1. Rb5V2S6 (space group C2/c): r²SCAN+rVV10 largest spin moment within a sphere 1.18 μB, mean spin splitting in the top 1 eV of filled states 0.007 eV, mean spin splitting in the bottom 1 eV of empty states 0.012 eV, best other order less best altermagnet -0.2 meV per magnetic atom
2. GaTaO4 (space group C2/m): HSE06 calculated least direct gap 6.13 eV, calculated band gap with spin-orbit coupling 5.82 eV, calculated least direct gap with spin-orbit coupling 6.08 eV; vs expt.: GaTaO4 (P2/c): band gap = 4.61 eV (powder, diffuse reflectance)
3. RbLiLa₂O₄ (space group #63): r2SCAN field gradient Vzz (Rb) 3.77 ×10²¹ V/m², field gradient's asymmetry (Rb) 0.68, quadrupole coupling size (Rb) 12.2 MHz, highest NQR line (Rb) 6.53 MHz, field gradient Vzz (Li) 0.145 ×10²¹ V/m², field gradient's asymmetry (Li) 0.81
4. Ta₂Nb₂Mn (space group #139): r2SCAN states at the Fermi level per eV per atom of its element (Ta 5d) 0.47, states at the Fermi level per eV per atom of its element (Nb 4d) 0.82, states at the Fermi level per eV per atom of its element (Mn 3d) 0.55
5. TlI (space group Fm-3m): r²SCAN+rVV10 nearest neighbours (Tl–I) 3.48 Å
6. Hf4SnC2Bi (space group P-6m2): r2SCAN reflectance (450 nm) 48 %, reflectance (550 nm) 48 %, reflectance (633 nm) 52 %, reflectance (650 nm) 53 %
7. Ba₂InGeSe₅ (space group #36): r²SCAN+rVV10 nearest neighbours (Ge–Se) 2.41 Å, nearest neighbours (In–Se) 2.56 Å, nearest neighbours (Ba–Se) 3.25 Å
8. Li₄Fe₃AlO₈ (space group #166): r²SCAN+U electron density of states mass 9.2 m_e, effective density of conduction states at 300 K 7e+20 per cm³, distance to the next conduction band of its spin 0.00 eV, hole mass 3.5 m_e, hole density of states mass 7.7 m_e, effective density of valence states at 300 K 5.4e+20 per cm³